DFT results

## thallium selenite (Tl2SeO3) (space group #8)
r2SCAN meta-GGA results
mean atomic volume: 21.1 Å³/atom

## NiTaO4 (space group #13)
derived from a Pourbaix diagram (r2SCAN+U, with tabulated energies of ions and oxides) results
maximum Pourbaix decomposition energy per Ni atom at pH 0 from 1.23 to 1.8 V: 1.40 eV

## Na3Lu5Au2O10 (space group R-3m), gap: HSE06, wavelength: 589, thickness: 500
an independent-particle absorption spectrum (r2SCAN, shifted to HSE06's gap) results
V_d: 16.9

## 2H-barium manganite (space group #194)
r2SCAN meta-GGA results
heat of formation: -2.62 eV atom⁻¹

## TaNi2Os (space group #59)
r2SCAN meta-GGA results
rigidity modulus: 100 GPa
E: 267 GPa

## ordered Rb0.5K0.5O (space group #59)
r2SCAN meta-GGA results
calculated density: 3.17 g/cc
formation energy ΔE_cp relative to the most competing phases: 4 meV/atom
cohesive energy E_c: 2.97 eV atom⁻¹

## LiB3CO3 (space group C2)
DD-r2SCANH results
computed electronic band gap: 4.89 eV

## NiAs-type magnesium telluride
the RPA on the volume (on PBEsol's orbitals) results
V_RPA: 25.88 Å³/atom
observed: MgTe (P63mc): volume = 32.42 Å³/atom (diffraction)